Simulation summary

ZnV2O6 (space group C2) (-1.5% biaxial strain in the (100) plane) was studied in DFT-PBEsol, where its cell volume per atom equals 12 Å^3/atom.
Zr4AuAlN2 (space group P-6m2) was studied in DFT-HSE06, where its cell volume per atom equals 16 Å^3/atom.
MgSc3FeCo (space group I4/mmm) was studied in DFT-PBEsol, where its cell volume per atom equals 17 Å^3/atom.
Within DFT (LDA), Li2TeBr6 (space group R-3) is found to have a cell volume per atom of 24 Å^3/atom.
Within DFT-PBEsol, InAsS3Se (space group P1) is found to have a cell volume per atom of 26 Å^3/atom.
Within AM05, Ca2Mg3Zn (space group R-3m) is found to have a cell volume per atom of 25 Å^3/atom.
B2NAs (space group Pmn21) was studied in optPBE-vdW, where its cell volume per atom equals 10 Å^3/atom.
Ca4As2ClI (space group R-3m) was studied in PET-OMat-S (machine-learned potential), where its cell volume per atom equals 29 Å^3/atom.
Within PET-MAD-S 1.6 (machine-learned potential), CdHg3Se2STe (space group Cm) is found to have a cell volume per atom of 30 Å^3/atom.
Within DFT (LDA), CaMgS2 (space group R-3m) is found to have a cell volume per atom of 19 Å^3/atom.
SrPtO3 (space group Imma) (-2% biaxial strain parallel to (100)) was studied in MACE-MPA-0 (machine-learned potential), where its cell volume per atom equals 13 Å^3/atom.
When CaZrO3 (Pm-3m) is measured, the volume is 12.99 Å³/atom (diffraction). CaZrO3 (space group R-3c) was studied in MACE-MPA-0+D3(BJ) (machine-learned potential), where its cell volume per atom equals 13 Å^3/atom.
Within PET-MAD-S 1.6 (machine-learned potential), MgZn2S2Te (space group Imm2) is found to have a cell volume per atom of 24 Å^3/atom.
Ba2ZnO2I2 (space group C2/m) was studied in PET-MAD-S 1.6 (machine-learned potential), where its cell volume per atom equals 28 Å^3/atom.
Within HSEsol, AgTaWMo (space group Pmmm) is found to have a cell volume per atom of 16 Å^3/atom.
LaLuCu2O2Se2 (space group P4mm) (+2% biaxial strain parallel to (100)) was studied in r2SCAN+D4, where its cell volume per atom equals 17 Å^3/atom.
Within GFN1-xTB (tight binding), Cu4LiI5 (space group R-3m) is found to have a cell volume per atom of 25 Å^3/atom.
Within MACE-MPA-0+D3(BJ) (machine-learned potential), RbKPtH2 (space group R3m) is found to have a cell volume per atom of 25 Å^3/atom.
Experiment gives S (Fddd) a volume of 25.52 Å³/atom (diffraction). S (space group C2/m) was studied in r2SCAN+D3(BJ), where its cell volume per atom equals 24 Å^3/atom.
Experiment gives Ba2CaWO6 (I4/m) a volume of 14.81 Å³/atom (diffraction). Within PET-OMat-S (machine-learned potential), Ba2CaWO6 (space group Fm-3m) is found to have a cell volume per atom of 15 Å^3/atom.
GaAlB2As4 (space group Amm2) was studied in DFT-PBEsol, where its cell volume per atom equals 18 Å^3/atom.
Experiment gives AlN (P63mc) at ambient pressure a volume of 10.43 Å³/atom (diffraction). AlN (space group Fm-3m) (P = 5 GPa) was studied in PET-OMat-S (machine-learned potential), where its cell volume per atom equals 8 Å^3/atom.
Within DFT-HSE06, LaFe2Si (space group C2/m) (remark: doubtful) is found to have a cell volume per atom of 20 Å^3/atom.
Within PBEsol+D3(BJ), Bi2Si2O7 (space group C2/m) (P = 12 GPa) is found to have a cell volume per atom of 11 Å^3/atom.
Pt3SiGe (space group Cmcm) was studied in DFT-r2SCAN, where its cell volume per atom equals 16 Å^3/atom.
Within PET-MAD-S 1.6 (machine-learned potential), Ca3Mg3La4 (space group P2/m) (remark: doubtful: the cells may differ in a second way, such as a distortion that only some of them made, so their differences needn't come from the stated change) is found to have a cell volume per atom of 34 Å^3/atom.
Cu4AlGaS6 (space group Cm) was studied in DFT-r2SCAN, where its cell volume per atom equals 18 Å^3/atom.
PbBrI (space group R-3m) (at 3 GPa) was studied in SevenNet-0+D3(BJ) (machine-learned potential), where its cell volume per atom equals 34 Å^3/atom.
ordered Hg0.4Cd0.6 (space group C2/m) was studied in MACE-MPA-0 (machine-learned potential) (remark: doubtful: it relaxed to a cell whose proportions differ from the given one's by over 8%), where its cell volume per atom equals 24 Å^3/atom.
Within rev-vdW-DF2, TiRu2In (space group Fm-3m) is found to have a cell volume per atom of 16 Å^3/atom.
Within r2SCAN+SOC, CrMo3Ru2 (space group R-3m) (-1.2% biaxial strain parallel to (11-20)) is found to have a cell volume per atom of 14 Å^3/atom.
Ta6Zn2AlIn3 (space group I4mm) was studied in DFT-PBEsol, where its cell volume per atom equals 17 Å^3/atom.